First-principles data

DFT-r2SCAN run on FeCo, (110)-oriented film, approximately 10 Å thick finished: net moment = 2.35 μB per atom
DFT-PBEsol run on (100)-oriented Tl2NiSnTe4 surface in I-42m, No. 121, 8.4 Å thick film finished: net moment = 0.21 μB per atom
DFT-PBE run on (010)-oriented Fe2PtNi surface in C2/m, No. 12, 4.0 Å thick film finished: net moment = 1.76 μB per atom
BLYP run on (11-20)-oriented L11 NiCu surface, 4.9 Å thick film finished: net moment = 0.19 μB per atom
DFT-PBEsol run on (110)-oriented bcc Fe surface in Im-3m, No. 229, 13.8 Å thick film finished: net moment = 2.24 μB per atom
r2SCAN+D3(BJ) run on VOCl in Pmmn, No. 59, ultrathin sheet, 2 monolayers finished: net moment = 0.67 μB per atom
DFT-PBEsol run on Ta, (110)-oriented film, ca. 9 Å thick, outermost tantalum exchanged for titanium finished: net moment = 0.48 μB per atom
DFT-PBE run on TiSi, (010)-oriented film, ca. 8 Å thick, outermost titanium exchanged for molybdenum finished: net moment = 0.02 μB per atom
DFT-PBEsol run on ordered FeSn0.5Si0.5 in P-6m2, No. 187 finished: net moment = 0.54 μB per atom
DFT-PBE run on FeNi in P-6m2, No. 187 finished: net moment = 1.59 μB per atom [expt.: Fe0.5Ni0.5 (alloy, Fm-3m): saturation moment per atom = 1.65 μB (magnetisation)]
DFT-PBE run on (001)-oriented Li2MnCoAs2 surface in P-4m2, No. 115, 6.2 Å thick film (remark: doubtful) finished: net moment = 0.23 μB per atom
DFT-PBE run on Fe2CoPd in P4/mmm, (110) surface, 5.8 Å film finished: net moment = 1.99 μB per atom
DFT (LDA) run on PrOCl in P4/nmm, (100) surface, 3.9 Å film finished: net moment = 0.67 μB per atom
DFT-PBE run on (001)-oriented B27 FeB surface, 4.0 Å thick film finished: net moment = 1.01 μB per atom
DFT-PBEsol run on RbFeS2 in C2/c, (001) surface, 7.2 Å film finished: net moment = 0.58 μB per atom
DFT-PBEsol run on (110)-oriented CsCl-type FeRh surface, 12.6 Å thick film finished: net moment = 2.11 μB per atom
PBE+D3(BJ) run on TiRhCl6 in C2, No. 5, ultrathin sheet, thickness 1 layer finished: net moment = 0.12 μB per atom
DFT-PBEsol run on dhcp Co in P6_3/mmc, No. 194 finished: net moment = 1.61 μB per atom [expt.: Co (fcc, Fm-3m): saturation moment per atom = 1.753 μB (0 K)]
DFT (LDA) run on Mn3Fe3SbP2 in P-6, No. 174 finished: net moment = 1.39 μB per atom
WC run on Co4Ag3Pd in R-3m, No. 166 finished: net moment = 0.91 μB per atom
DFT-r2SCAN run on V2MoWO8 in P1, No. 1 finished: net moment = 0.50 μB per atom
DFT-PBEsol run on (100)-oriented Ni2MnGa surface in I4/mmm, No. 139, 7.5 Å thick film finished: net moment = 1.04 μB per atom
DFT-PBE run on CdMnO2 in Cm finished: net moment = 1.22 μB per atom
DFT-PBEsol run on popovite (Cu5As2O10) finished: net moment = 0.18 μB per atom